| crystal | symmetry | case | method | remark | result | experiment |
|---|---|---|---|---|---|---|
| monoclinic S4 Sn1 Ti1 | P21/c, no. 14 | - | PET-OMAD-S (machine-learned potential) | - | atomic volume 18.9 Å3/atom | - |
| triclinic Au2 Se1 Si1 Sr1 Te3 | P1, no. 1 | - | DFT-HSE06 | - | atomic volume 31.8 Å3/atom | - |
| rhombohedral Br1 Sb1 Sr2 (11-20) surface | R-3m, no. 166 | 7.1 Å thin film | HSE12 | - | electron affinity 2.80 eV | - |
| monoclinic Al1 As4 B1 Ga2 (0 1 0) surface | Cm, no. 8 | 3.8 Å thin film | DFT-HSE06 | - | surface energy σ 0.51 J/m2 | - |
| tetragonal F4 K1 Na1 O2 W1 | P4/nmm, no. 129 | neutral W_Na, 36 atoms/cell | DFT-PBEsol | - | average outward movement of the atoms coordinating the defect site -0.311 angstrom; largest displacement magnitude among host-lattice atoms 0.570 angstrom | - |
| tetragonal Co4 Fe1 Ni1 Ru4 | P4/m, no. 83 | - | TM | doubtful: it includes the strain energy of another functional's geometry | formation enthalpy 0.20 eV atom⁻¹ | - |
| Rh2CoAl3 | P4/mmm | neutral Al vacancy (14-fold site), 24-atom cell | DFT-HSE06 | - | D(E) averaged from about 0.4 eV below to about 0.4 eV above E_F 0.208 states/eV per atom; spin polarization near E_F -9.86 %; total magnetization of the cell 2.512 Bohr magnetons; max. atomic spin moment m_s 1.218 Bohr magnetons | - |
| rhombohedral Al10 Ba7 | R-3m, no. 166 | neutral V_Ba (13-fold site), 34-atom host supercell, Ba-rich regime | DFT-PBEsol | - | energy of formation 1.96 eV | - |
| tetragonal Ag3 Pd12 Rh1 | P4/mmm, no. 123 | neutral V_Pd (site 4 of 5), 32 atoms/cell | DFT-r2SCAN | doubtful | D(E) averaged from about 0.4 eV below to about 0.4 eV above E_F 0.966 states/eV per atom; spin polarization near E_F -26.25 %; total magnetization of the cell 8.817 Bohr magnetons | - |
| Pd4Au5 | Immm | - | DFT-PBEsol | - | computed band gap E_g 0.00 eV | - |
| triclinic Al1 Mn1 P1 S6 Y3 | P1, no. 1 | middle one of the dopant pairs | DFT-PBEsol | not the ground state | total magnetization of the cell 4 Bohr magnetons; max. atomic spin moment m_s 1.900 Bohr magnetons | - |
| cubic Ba6 O8 Ti1 | Fm-3m, no. 225 | - | DFT-HSE06 | - | computed band gap E_g 3.37 eV | - |
| Sc2MnFeCGe2 | Cm | (010) surface, 3.7 Å film | DFT-HSE06 | - | computed band gap E_g 0.00 eV | - |
| In2Au2Sn | P21/m | (010) surface, 4.7 Å film | BEEF-vdW | - | D(E) averaged from about 0.2 eV below to about 0.2 eV above E_F 0.696 states/eV per atom | - |
| monoclinic Au1 Sb5 Ti10 | C2, no. 5 | neutral V_Sb (next to 2 Au and 8 Ti), 32 atoms per supercell, pure elements as reference | optPBE-vdW | doubtful: it includes the strain energy of another functional's geometry | energy of formation 2.45 eV | - |
| monoclinic As3 Nb4 P3 Ta2 | C2, no. 5 | - | DFT-HSE06 | - | computed E_LUMO − E_HOMO 0.000 eV | - |
| rhombohedral Co3 Ni1 Pd1 (11-20) surface | R3m, no. 160 | 7.6 Å thin film | DFT-PBEsol | - | surface energy σ 2.32 J/m2 | - |
| hexagonal Cu6 In1 Sn1 | P-6m2, no. 187 | - | DFT-r2SCAN | - | atomic volume 13.9 Å3/atom | - |
| AuSiAs | P1 | - | BLYP | - | computed widest DOS gap near the Fermi level E_F 0.533 eV; computed E_LUMO − E_HOMO 0.533 eV | - |
| Mg4Hf4SbAs3 | Amm2 | - | DFT-r2SCAN | - | atomic volume 20.8 Å3/atom | - |
| Fe2Co3Pd3 | P3m1 | (11-20) surface, 4.0 Å film | DFT-HSE06 | - | D(E) averaged from about 0.2 eV below to about 0.2 eV above E_F 0.281 states/eV per atom; spin polarization near E_F -11.23 %; max. atomic spin moment m_s 3.384 Bohr magnetons | - |
| Y4SiSb2 | I-42d | Bi substituting for Sb, 1 in 8 | DFT-r2SCAN | - | length of lattice vector a 8.988 angstrom; lattice parameter c 9.296 angstrom; average of the 8 shortest interatomic distances from the doping site 3.218 angstrom; change in average atomic volume 0.521 % | - |
| rhombohedral Al2 N6 Nb1 W3 | R3, no. 146 | C_N (site 3 of 4), 5.56% C doping | DFT-r2SCAN | doubtful: the cells may differ in a second way, such as a distortion that only some of them made, so their differences needn't come from the stated change | D(E) averaged from about 0.4 eV below to about 0.4 eV above E_F 0.256 states/eV per atom | - |
| CdZn5Se6 | Cm | Te substituting for Se (site 1 of 6), 1 in 18 | DFT-HSE06 | - | computed widest DOS gap near the Fermi level E_F 2.151 eV; computed E_LUMO − E_HOMO 2.151 eV | undoped CdZn5Se6 (alloy, F-43m): band gap = 2.43 eV (295 K, free-exciton photoluminescence) |